DFT results

Ba₃HfZr₂O₉ [No. 65] by HSE06@PBE => theoretical band gap 5.14 eV
Ga₆AlInP₈ [No. 6], +1.6% [010] uniaxial strain, lateral dimensions fixed by PBE+D3(BJ) => mean electron mass 0.11 m_e
Al₂B₃N₄P [No. 44] by PBEsol => energy of formation -0.89 eV/atom
rock-salt titanium mononitride by rSCAN (remark: without LO-TO splitting) => top optical phonon 536 cm-1
Ti₃SiO₈ [No. 12] by PBEsol => volume 9.8 Å³/atom
Hf₂ZrTi₂N₅ [No. 44], (100) plane strained biaxially by -1.6% by LDA => volume 10.3 Å³/atom
ordered Zr₀.₇₅Ti₀.₂₅O₂ [No. 25] by LDA => energy of formation -3.69 eV/atom
LiZnC12 [P6/mmm] by r2SCAN => density of states within about 0.4 eV of the Fermi level 0.125 states/eV per atom
zinc orthosilicate [No. 227] by SevenNet-l3i5 (machine-learned potential) => volume 10.1 Å³/atom; vs experiment: Zn2SiO4 (R-3): volume 12.42 Å³/atom (diffraction)
Pb₂Sn₂SeSTe₂ [No. 6], (001) plane strained biaxially by -0.5% by PBE (remark: doubtful: the gap is so narrow that the bands may be inverted) => hole mass (harmonic mean over directions) 0.103 m_e
ZrWGe4 [P2] by PET-MAD-S 1.6 (machine-learned potential) => shear modulus (Hill average) 91.77 GPa, Young's modulus (Hill average) 222.7 GPa, Poisson's ratio (Hill average) 0.213, longitudinal speed of sound in a polycrystal 5.138 km/s, transverse speed of sound in a polycrystal 3.102 km/s, elastic Debye temperature 401.8 K
molybdenum mononitride [No. 194] by PBEsol (remark: doubtful: it includes the strain energy of another functional's geometry) => energy of formation -0.62 eV/atom; vs experiment: MoN (phase not stated): formation enthalpy -70 kJ/mol
Ag2NiAl [P3m1], at 2.5 GPa by LAK => density of states within about 0.2 eV of the Fermi level 0.470 states/eV per atom
W₂Ag [No. 69], uniaxial strain ε = -1.5% along [100] by PBE => lattice constant a 3.148 Å, lattice constant b 4.451 Å, lattice constant c 14.19 Å, density 15.88 g/cm³, mean distance to the nearest neighbour 2.720 Å, shortest distance from W to its first shell of neighbours 2.716 Å
ZrWC [P42/mcm] by PBEsol => density 12.17 g/cm³, mean distance to the nearest neighbour 2.407 Å, lattice constant a 5.521 Å, lattice constant c 5.140 Å
Si5C3Ge2 [R3m], at 10 GPa by PBEsol => volume 12.6 Å³/atom
RhCo [No. 156] by MACE-MPA-0 (machine-learned potential) (remark: without LO-TO splitting) => top optical phonon 253 cm-1
HfZr₂O₆ [No. 5], uniaxial strain ε = -3% along [001] by TPSS => mean electron mass 0.70 m_e
HfNbTi₂Si₄ [No. 47], at 2.5 GPa by PBEsol => density of states within about 0.2 eV of the Fermi level 0.561 states/eV per atom
L12 LuPt₃ by PBEsol => density 19.34 g/cm³, mean distance to the nearest neighbour 2.847 Å, lattice constant a 4.027 Å, mean distance from the Lu site to its 12 nearest neighbours 2.847 Å; vs experiment: a = 4.027 Å (X-ray powder diffraction)
zirconium orthogermanate [No. 65] by PBE => hole mass (harmonic mean over directions) 1.769 m_e
CoAgZn2 [P4/mmm] by PBE (remark: without LO-TO splitting) => top optical phonon 227 cm-1
bismuthyl bromide [No. 62], (001) plane strained biaxially by +0.75% by r2SCAN+D4 => hole mass (harmonic mean over directions) 1.112 m_e
rutile hafnium dioxide [No. 136] by LDA (VWN) => theoretical smallest direct gap 3.905 eV; vs experiment: HfO2 (monoclinic, P21/c): smallest direct gap 5.61 eV (powder, 300 K, diffuse reflectance)